compound; space group; case; method; remark; ω_max(Γ) [cm^-1]; measured
rhombohedral NaICl2; No. 166; -; DFT (LDA); without LO-TO splitting; 263; -
rhombohedral Na2TaNbO6; No. 146; (0001) biaxial strain, ε = -1.5%; DFT (PBE); without LO-TO splitting; 780; -
monoclinic lithium metaborate; No. 14; -2.25% [001] uniaxial strain, lateral dimensions fixed; DFT (PBEsol); without LO-TO splitting; 1469; -
monoclinic Cd2SnSiN4; No. 7; -; MACE-MPA-0 (machine-learned potential); without LO-TO splitting; 750; -
hexagonal LaB2; No. 191; (11-20) biaxial strain, ε = -1.5%; PET-MAD-S 1.6 (machine-learned potential); without LO-TO splitting; 573; -
cubic tungstia; No. 221; -; PET-MAD-S 1.6 (machine-learned potential); without LO-TO splitting; 554; -
trigonal W2MoS6; No. 156; +3% biaxial (0001) strain at constant perpendicular cell length; GFN1-xTB (tight binding); "doubtful: it relaxed to a cell whose proportions differ from the given one's by over 8%; without LO-TO splitting"; 426; -
cubic Li3Pb; No. 225; -; MACE-MPA-0 (machine-learned potential); without LO-TO splitting; 304; -
AgDyO2; I41/amd; -; SevenNet-0 (machine-learned potential); without LO-TO splitting; 400; -
Pd3P2S8; P-3m1; -1.5% biaxial strain in the (0001) plane; PBE+D3(BJ); without LO-TO splitting; 702; unstrained Pd3P2S8 (P-3m1): highest zone-centre phonon 720 cm⁻¹ (Raman)
rutile titanium(IV) oxide; No. 136; (001) biaxial strain, ε = +0.5%; DFT (r2SCAN); without LO-TO splitting; 803; unstrained TiO2 (rutile, P42/mnm): highest zone-centre phonon 826 cm⁻¹ (single crystal, B2g mode)
trigonal CuIn2; No. 164; at 1 gigapascals; PET-MAD-S 1.6 (machine-learned potential); without LO-TO splitting; 196; -